First-principles data

PBE+U gives rutile MnF₂ (+3.6% biaxial strain in the (001) plane) (remark: not the ground state) a net magnetic moment μ of 1.67 μ_B/atom.
LDA gives MgZnF₄ [Cmmm] (+0.8% uniaxial strain along [010]) a wavenumber of the lowest-lying optical phonon at the Brillouin zone centre (negative if imaginary) of 56.67 cm-1.
PBE gives Mn₈Pd₄B [Fd3̄m] a net magnetic moment μ of 2.43 μ_B/atom.
PBE gives In4Ga3As7 [R3m] a mean atomic volume of 27.1 Å³ per atom.
PBEsol predicts that cubic perovskite AgMgF3 [Pm-3m] has a K_0 of 88 GPa.
PBEsol predicts that NbW2Mo2 [Fmm2] (+0.75% biaxial strain in the (001) plane) has a distance from W to its farthest first-shell neighbor of 3.212 Å and a strain perpendicular to the (001) plane of -0.677 %.
HSE06 predicts that Ge₃Si [P6̄m2] has a theoretical band gap E_g of 0.73 eV.
PBEsol predicts that L21 MnFe₂Si has a cell length a of 5.522 Å, a mass density of 7.683 g/cc and a mean nearest-neighbour (NN) spacing of 2.391 Å. Measurements on MnFe2Si (Fm-3m) find a = 5.663 Å (L2_1 full Heusler, 300 K, powder XRD).